r²SCAN gives Ag3GeCl2F6 [C2/m, No. 12] a cell volume per atom of 15.9 Å^3/atom.

r²SCAN predicts that half-Heusler ScNiBi [F-43m] has a cell volume per atom of 19.9 Å^3/atom.

r2SCAN+rVV10 gives Sr2PdSi [R3m] a cell volume per atom of 32.7 Å^3/atom.

r²SCAN gives PbSrSiO4 [P212121, No. 19] a cell volume per atom of 14.7 Å^3/atom. When it is measured, the volume is 14.49 Å³/atom (293 K, diffraction).

r²SCAN predicts that OsYbSi [P4/nmm, No. 129] has a cell volume per atom of 19.3 Å^3/atom.

r²SCAN predicts that Ga2AuCu5 [I4/mmm, No. 139] has a cell volume per atom of 13.1 Å^3/atom.

r2SCAN+U+rVV10 predicts that Cr2SrCs3Br9 [P-3m1, No. 164] has a cell volume per atom of 33.0 Å^3/atom.

r2SCAN+rVV10 gives In2MnSbSe6 [C2/c, No. 15] a cell volume per atom of 26.6 Å^3/atom.

r²SCAN gives ZnPt6Ti [P4/mmm, No. 123] a cell volume per atom of 14.9 Å^3/atom.

r2SCAN+rVV10 predicts that MnAgRbTe2 [Cmme, No. 67] has a cell volume per atom of 32.0 Å^3/atom.

r²SCAN gives Pt3Gd7 [P63mc, No. 186] a cell volume per atom of 27.6 Å^3/atom.

r²SCAN gives Pd3Ga [P4/mbm] a cell volume per atom of 14.8 Å^3/atom.

r2SCAN+rVV10 gives Sc2YTe [Cmcm, No. 63] a cell volume per atom of 25.4 Å^3/atom.

r2SCAN+rVV10 gives C18H14N2S4 [P21/c, No. 14] a cell volume per atom of 10.9 Å^3/atom. Measurements on it find a volume of 11.28 Å³/atom (295 K, diffraction).

r²SCAN gives La4RhGa12 [Im-3m] a cell volume per atom of 20.6 Å^3/atom.

r²SCAN predicts that IrAgRbF6 [C2, No. 5] has a cell volume per atom of 19.3 Å^3/atom.

r2SCAN+rVV10 predicts that Bi2OS2 [Ibam] has a cell volume per atom of 21.6 Å^3/atom.

r²SCAN predicts that Ga5Pt2Ba [Immm, No. 71] has a cell volume per atom of 19.9 Å^3/atom.

r²SCAN gives BiSc2N [P4/nmm, No. 129] a cell volume per atom of 19.4 Å^3/atom.

r²SCAN predicts that Pd9MnLa2 [P4/mmm, No. 123] has a cell volume per atom of 17.4 Å^3/atom.

r²SCAN predicts that RuMg3 [Pmmn, No. 59] has a cell volume per atom of 17.2 Å^3/atom.

r²SCAN gives Al3Ru2NiU3 [P-62m, No. 189] a cell volume per atom of 18.1 Å^3/atom.

r²SCAN predicts that SnCa [Cmcm, No. 63] has a cell volume per atom of 30.3 Å^3/atom.

r²SCAN gives K2Cr2O7 [P-1] a cell volume per atom of 16.4 Å^3/atom. In experiments on it, the volume is 16.42 Å³/atom (diffraction).

r2SCAN+rVV10 predicts that C15H15N5O2 [P-1, No. 2] has a cell volume per atom of 9.3 Å^3/atom.

r²SCAN predicts that Al2RuMn [P4/mmm, No. 123] has a cell volume per atom of 13.7 Å^3/atom.

r²SCAN predicts that Al2Zn3Se6 [R3, No. 146] has a cell volume per atom of 23.9 Å^3/atom.

r2SCAN+rVV10 predicts that C24H28Co2 [P-1, No. 2] has a cell volume per atom of 8.6 Å^3/atom.

r²SCAN gives Ru5Mg4P2 [Pbam, No. 55] a cell volume per atom of 14.9 Å^3/atom.

r²SCAN gives Ni4Fe2Ca3 [C2/m, No. 12] a cell volume per atom of 18.1 Å^3/atom.

r2SCAN+rVV10 predicts that VTa2Se6 [C2/m, No. 12] has a cell volume per atom of 22.9 Å^3/atom.

r²SCAN gives YGdO2 [R-3m, No. 166] a cell volume per atom of 18.2 Å^3/atom.